Crystal & Space group & System & observed & Method & Remark & Result \\
\hline
IrPb & Cmcm & - & - & r²SCAN & - & volumetric mass density 15.72 g/cm^3; average nearest-neighbor distance 2.782 Å; cell length a 4.147 Å; length of lattice vector b 7.187 Å; unit cell dimension c 5.663 Å; average nearest-neighbor distance around Pb (CN = 6) 2.782 Å \\
y-Y2Si2O7 & - & Ti_Y defect, 1-in-8 replacement & - & SOGGA11-X & - & computed width of the largest electronic gap close to E_F 6.361 eV; computed E_LUMO − E_HOMO 6.361 eV; total spin moment m_s of the cell 1 μ_B; maximum spin magnetic moment on a single atom 0.905 μ_B \\
Y3PtPd2In3 & P-62m & (10-10) facet, 6.6 Å slab & - & HSE12s & doubtful: it includes the strain energy of another functional's geometry & specific surface energy 1.32 J/m^2 \\
NbW4S8Se2 & Cm & two-dimensional structure, number of layers: 2 & - & HSE06 & - & mean density of states in a window of roughly ±0.2 eV centred on E_F 0.192 states/eV per atom \\
inverse Heusler Fe2CoGe & - & Be_Co defect, 1-in-8 replacement & - & PBEsol & - & mean density of states in a window of roughly ±0.4 eV centred on E_F 0.629 states/eV per atom; DOS spin polarization near E_F -1.61 %; maximum spin magnetic moment on a single atom 2.659 μ_B \\
Sn4Ge3C & P-43m & - & - & r²SCAN & - & volumetric mass density 5.809 g/cm^3; average nearest-neighbor distance 2.426 Å; cell length a 5.862 Å; average nearest-neighbor distance around C (CN = 4) 2.307 Å; average nearest-neighbor distance around Ge (CN = 4) 2.625 Å \\
Cd2ZnS3 & Pmn21 & (100) surface, 8.0 Å film & - & HSE03 & - & computed band-gap energy 2.71 eV \\
Pt2Al3 & P-3m1 & Ga_Al defect (6-fold site), 1-in-27 replacement & - & HSE06 & doubtful: it includes the strain energy of another functional's geometry & substitutional energy 0.71 eV \\
Co2NiCuAl4 & P4mm & - & - & MACE-MPA-0 (machine-learned potential) & - & cell volume per atom 12.0 Å³/atom \\
RhSn2 & I4/mcm & - & - & r²SCAN & - & mean density of states in a window of roughly ±0.4 eV centred on E_F 0.341 states/eV per atom \\
TaMoN2 & P-3m1 & (10-10) surface, 12.4 Å film & - & HSE06 & - & computed band-gap energy 0.00 eV \\
BaMgAu & - & film, in (101) orientation,, about 12 Å thick, orientation given in the ordered crystal's axes, with germanium in place of the outermost gold & - & BEEF-vdW & - & mean density of states in a window of roughly ±0.2 eV centred on E_F 0.701 states/eV per atom \\
NiVO4 & C2/m & - & - & r2SCAN+rVV10 & - & total magnetic moment per atom 0.17 μB/atom \\
Fe5CoRh2 & I4/mmm & - & - & TM & doubtful: it includes the strain energy of another functional's geometry & ΔH_mix relative to Fe5Rh3 (Im-3m) and Fe5Co3 (Im-3m) 19.48 meV/atom \\
Ir2AuZn3 & P4/mmm & (110) facet, 8.7 Å slab & - & PET-MAD-S 1.6 (machine-learned potential) & - & specific surface energy 1.56 J/m^2 \\
BiTeSe4 & P2/m & sheet, 2 layers & - & r²SCAN & - & mean density of states in a window of roughly ±0.2 eV centred on E_F 0.449 states/eV per atom \\
ScTaO4 & P2/m & two-dimensional structure, layer number N = 1 & - & HISS+SOC & - & ionization energy 9.82 eV \\
antifluorite Li2O & - & Sb_Li defect, 1-in-16 replacement & undoped Li2O (Fm-3m): band gap 8.0 eV & HSE06 & - & computed width of the largest electronic gap close to E_F 2.348 eV; computed E_LUMO − E_HOMO 2.348 eV \\
CoTi2Si2 & P4/mbm & neutral V_Si defect, 30 atoms per supercell, pure elements as reference & - & r2SCAN+rVV10 & - & E_form 3.52 eV \\
Ca2CuGe2 & C2/m & - & - & SOGGA & - & mean density of states in a window of roughly ±0.2 eV centred on E_F 0.332 states/eV per atom \\
Rb2CdZn2O4 & C2/m & (110) facet, 9.8 Å slab & - & r²SCAN & - & ionization energy 4.20 eV \\
TaVO5 & Pnma & Al substituting for V, 1 in 4 & - & r2SCAN+rVV10 & - & computed width of the largest electronic gap close to E_F 2.415 eV; computed E_LUMO − E_HOMO 0.000 eV \\
Sr2SbBr & I4_1/amd & (110) facet, 9.2 Å slab & - & HSE06 & - & computed E_g^dir 1.475 eV \\
V2Ru3Ge2 & R3m & (11-20) facet, 10.4 Å slab & - & r²SCAN & - & average nearest-neighbor distance 2.459 Å; vertical distance between the film's topmost and bottommost nuclei 8.652 Å; minimum interatomic distance 2.391 Å \\